Simulation summary

Formula & Symmetry & System & Theory & Remark & Result & measured \\
\hline
TiTaC2 & R-3m, no. 166 & - & rSCAN & - & DOS near EF (about ±0.2 eV) 0.279 states/eV per atom; mean Fermi velocity ⟨vF⟩ 7.216 10⁵ m/s & - \\
Ti2SiGe & Pmmm, no. 47 & uniaxial strain ∥ [100]: -0.8% & PBEsol & - & d_max from Ti to its first coordination shell 2.887 Å; avg. transverse strain εT 0.337 % & - \\
VPtSi & F-43m, no. 216 & - & AM05 & - & magnetic moment 0.33 μB per atom & - \\
aluminium phosphide (AlP) & F-43m, no. 216 & keeping the AlAs lattice & PBEsol & - & static εr 11.4 & unstrained AlP (F-43m): static permittivity = 9.8 (300 K) \\
Sr2GaTaO6 & P4/mcc & - & SevenNet-l3i5 (machine-learned potential) & - & configurational energy (I4/m ordering taken as zero) 25.28 meV atom⁻¹ & - \\
In3GaS6 & R3 & +3% biaxial strain in the (0001) plane & MACE-MPA-0 (machine-learned potential) & - & E(ε) − E(0) 17.27 meV atom⁻¹; average in-plane normal stress (+ tensile, − compressive) 4.090 GPa & - \\
Pb4Ge5C & R3m, no. 160 & - & PBEsol & - & cell volume per atom 27.6 A^3/atom & - \\
BiAlO3 & R3m & - & PBEsol & - & cell volume per atom 11.1 A^3/atom & - \\
Sr2ZrSnO6 & P4/m & - & HSE06@PBE & - & calculated E_gap 5.18 eV & - \\
Li2SiO3 & Cmc21 & -3.6% biaxial strain in the (001) plane, other dimensions held & PBE0@PBE & - & calculated E_gap 8.40 eV & - \\
RbInBr4 & P2_1/c, no. 14 & - & PET-OMat-S (machine-learned potential) & - & formation energy -1.27 eV/atom & - \\
chromium monosilicide (CrSi) & P2_13, no. 198 & biaxially strained by +2% in the (001) plane & r²SCAN & - & cell volume per atom 12.2 A^3/atom & unstrained CrSi (P213): volume = 12.33 Å³/atom (diffraction) \\
CuPt-type InGaP2 & - & under biaxial strain of +3% in the (0001) plane, other dimensions fixed & PBEsol & - & average distance from each atom to its closest neighbor 2.442 Å; min. In–1NN distance 2.543 Å; d_max from In to its first coordination shell 2.571 Å & - \\
1T-tin(IV) selenide & P-3m1, no. 164 & - & PBE & - & calculated minimum vertical band gap 0.817 eV & smallest direct gap = 1.62 eV (optical measurement) \\
PbCdSeTe & R3m, no. 160 & keeping the PbHgSeTe lattice & PBE & - & average distance from each atom to its closest neighbor 3.032 Å; mean bond length between the Cd site and its 6 nearest neighbours 3.017 Å & - \\
SnGeSe2 & - & 2D sheet & PBEsol & doubtful & electron affinity χ 3.35 eV & - \\
Sr2HfSi2O8 & P4bm, no. 100 & - & r²SCAN & - & average electron effective mass 0.49 m₀ & - \\
FeRu & P4/mmm & - & PBEsol & doubtful; without LO-TO splitting & highest-frequency Γ mode without LO–TO splitting 165 cm⁻¹ & - \\
1T-rhodium ditelluride & - & biaxially strained by +2.4% in the (0001) plane & PBEsol & - & lowest zone-center optical phonon frequency (negative if imaginary) 108.9 cm⁻¹ & - \\
In4AlP5 & Cm, no. 8 & keeping the In4AlAs5 lattice & PBEsol & - & average distance from each atom to its closest neighbor 2.560 Å; mean bond length between the P site and its 4 nearest neighbours 2.601 Å & - \\
Mg2Cd4S5Se & P3m1, no. 156 & - & PET-OMat-S (machine-learned potential) & - & lowest zone-center optical phonon frequency (negative if imaginary) 27.94 cm⁻¹ & - \\
HfTa2TiSi4 & Pmmm & at 5 GPa & PET-OMat-S (machine-learned potential) & - & cell volume per atom 15.5 A^3/atom & - \\
SnGeSe4 & P-3m1, no. 164 & under +4.5% shear between [0001] and [1-100] & r2SCAN+rVV10 & - & DOS near EF (about ±0.4 eV) 0.203 states/eV per atom & - \\
Pb2SeTe & P-4m2, no. 115 & - & HSEsol & - & calculated E_gap 0.56 eV & PbSe0.5Te0.5 (alloy, Fm-3m): band gap = 0.3 eV (300 K, optical gap) \\
face-centered cubic nickel & - & - & PBEsol & - & bulk elastic modulus 231 GPa & bulk modulus = 176 GPa (fcc, commercial purity) \\
Zn2As3I & C2/c & -0.75% uniaxial strain along [010] & HSE06@PBE & - & calculated minimum vertical band gap 1.916 eV & - \\
manganese(II) titanate (MnTiO3) & R3c, no. 161 & biaxially strained by -3% in the (0001) plane & r²SCAN & - & lattice strain Δd/d0 of the (0001) planes 3.032 % & - \\
rock-salt magnesium telluride & - & uniaxial strain ∥ [111]: +2% & HSE06@PBE & - & calculated E_gap 1.01 eV & unstrained MgTe (zincblende, F-43m): band gap = 3.4 eV (direct, low temperature) \\
CdZnSe2 & P3m1, no. 156 & - & PBEsol & - & average electron effective mass 0.07 m₀ & - \\
CdHg4Se5 & I-4m2, no. 119 & - & PBEsol & - & cell volume per atom 28.9 A^3/atom & - \\
CaSrHfSnO6 & Pmmm, no. 47 & - & MACE-MPA-0 (machine-learned potential) & - & formation energy -2.88 eV/atom & - \\
2H-aluminum nitride & - & biaxially strained by +1.6% in the (11-20) plane & PBEsol & - & lattice parameter along the a axis 3.144 Å; cell length c 5.063 Å; volumetric mass density 3.181 g/cc; average distance from each atom to its closest neighbor 1.901 Å; min. Al–1NN distance 1.901 Å; d_max from Al to its first coordination shell 1.922 Å & unstrained AlN (hexagonal, P63mc): density = 3.26 g/cm³ (theoretical); unstrained AlN (wurtzite, P63mc): a = 3.111, c = 4.978 Å (298 K) \\